Within DFT-PBE, AlNbO<sub>4</sub> (P-4m2, tetragonal) is found to have an average volume per atom of 10 Å³/atom.

Within HSE06@PBE, Pb2MgMoO6 (I4/m) is found to have a calculated band gap of 3.0 eV.

Cd<sub>3</sub>Hf<sub>2</sub>SnO<sub>9</sub> (P3m1, trigonal) was studied in HSE06@PBE, where its calculated band gap equals 1.7 eV.

GaSiGe<sub>2</sub> (P1, triclinic) (62% unlike-species pairs, P1 ordering) was studied in MACE-MPA-0 (machine-learned potential), where its bulk modulus K equals 56 GPa.

ZrRuSi (P-62m, hexagonal) was studied in DFT-PBEsol, where its D(E) averaged from about 0.2 eV below to about 0.2 eV above E<sub>F</sub> equals 0.440 states/eV per atom.

beta-tin Si was studied in DFT-PBEsol, where its D(E) averaged from about 0.2 eV below to about 0.2 eV above E<sub>F</sub> equals 0.353 states/eV per atom, its ⟨v<sub>F</sub>⟩ equals 12.71 10⁵ m/s, its G<sub>H</sub> equals 50.82 GPa, its isotropic Young's modulus in the Voigt–Reuss–Hill (VRH) scheme equals 133.0 GPa, its energy relative to the Cmcm phase equals 94.55 meV/atom and its Hill-averaged Poisson ratio equals 0.308. In experiments on Si (Fd-3m), the shear modulus is 68.1 GPa (isotropic-solid value) and the Poisson's ratio is 0.223 (isotropic average of measured elastic constants). In experiments on Si (phase not stated), the Young's modulus is 164 GPa (polycrystal, indentation modulus, as-grown fluidized-bed granules, nanoindentation).

Within vdW-DF-C09, ordered InSe<sub>0.5</sub>S<sub>0.5</sub> (P-6m2, hexagonal) (biaxially strained by -2% in the (0001) plane) is found to have a calculated smallest direct gap of 0.792 eV.

Within DFT-PBEsol, ordered HgS<sub>0.5</sub>Se<sub>0.5</sub> (P3m1, trigonal) (+2% strain along the [0001] axis, no transverse cell relaxation) is found to have a mean distance to the closest neighbouring atom of 2.596 Å, a shortest bond length from Se to its first coordination sphere of 2.656 Å and a maximum first-shell bond length around selenium of 2.691 Å.